Simulation summary

Experiment gives CdSe (phase not stated) an ionisation energy of 6.62 eV (single crystal, (110) face, 1x1 surface). Calculations on the (110) face of zinc-blende CdSe (film thickness 11.0 Å) with DFT (PBE) yield an ionization energy of 5.67 eV.

Calculations on the point defect Pb_{Ag} in hexagonal SrAgAs (P6₃/mmc) (on 1 of 8 sublattice sites) with SevenNet-l3i5 (machine-learned potential) yield a substitution energy of 0.75 eV.

When MgTe (phase not stated) is measured, the band gap is 3.49 eV. With AM05, we obtain for NiAs-type MgTe (P63/mmc) a computed bandgap energy of 0.84 eV.

With DFT (PBEsol), we obtain for triclinic Zr₃CN₂ (P1̄) a DOS within ~0.4 eV of E_F of 0.280 states/eV per atom.

With SevenNet-l3i5 (machine-learned potential), we obtain for the (110) face of tetragonal Co₂GaAl (P4/mmm) (film thickness 6.1 Å) a surface energy γ of 1.58 J m⁻².

With DFT (PBE), we obtain for the point defect V_{C}⁰ (next to 5 Ta and 1 Zr) in monoclinic ZrTa₃C₄ (P2₁/m) (32 atoms per supercell) an average outward relaxation of the first-neighbor shell around the defect of 0.066 angstrom and a greatest distance moved by any host atom of 0.086 angstrom.

Calculations on the (110) face of CsCl-type LiPb (film thickness 22.7 Å) with DFT (PBEsol) yield a work function φ of 3.68 eV.

Experimentally, CrSb2 (Pnnm) has a volume of 22.59 Å³/atom (diffraction). With MACE-MPA-0 (machine-learned potential), we obtain for CuAl2-type CrSb₂ (I4/mcm) a mean atomic volume of 21.0 A^3/atom.

In experiments on InP (F-43m), the surface energy is 0.86 J/m² ((110) face, fracture surface energy). Calculations on the (101̄0) face of WZ InP (film thickness 10.9 Å) with PET-OMat-S (machine-learned potential) yield a surface energy γ of 0.51 J m⁻².

Calculations on InGaAlAs3 (Imm2) with PET-OMAD-S (machine-learned potential) yield a formation energy per atom of -0.30 eV per atom.

Calculations on the (110) surface of SnGe (F-43m) (6.6 Å film, hydrogen-capped) with r2SCAN meta-GGA yield a computed bandgap energy of 1.10 eV.

With r2SCAN meta-GGA, we obtain for a neutral In vacancy (site 1 of 6) in In3As2Sb (P1) (24-atom cell) an average outward relaxation of the first-neighbor shell around the defect of -0.630 angstrom and a greatest distance moved by any host atom of 2.247 angstrom.